Calculated properties

We ran HSE06 on MoSi₃₅C₃₆ in P3m1 and found that its calculated E_gap is 2.2 eV.
We ran HSE06 on LiBiSn3Te5 in R3m (remark: without spin-orbit coupling) and found that its calculated E_gap is 0.5 eV.
We ran r2SCAN+rVV10 on Cd₂ZnTe₃ in Cc and found that its calculated E_gap is 1.3 eV.
When Sb₃PSe₆ in P2₁/m is calculated with HSE06+D3, the calculated E_gap is 0.2 eV.
We ran HSE06 on spinel Cu₂GeO₄ in I4₁/amd and found that its calculated E_gap is 4.0 eV.
When InGa3N4 in Cm is calculated with HSE06, the calculated E_gap is 2.2 eV. As measured, In0.25Ga0.75N (alloy, wurtzite, P63mc) has a band gap of 2.71 eV (film, spectroscopic ellipsometry).
We ran HSE06 on hexagonal perovskite Ba₃MgSb₂O₉ and found that its calculated E_gap is 4.8 eV.
We ran HSE06 on Ag2HgSiSeS3 in Pc and found that its calculated E_gap is 1.9 eV.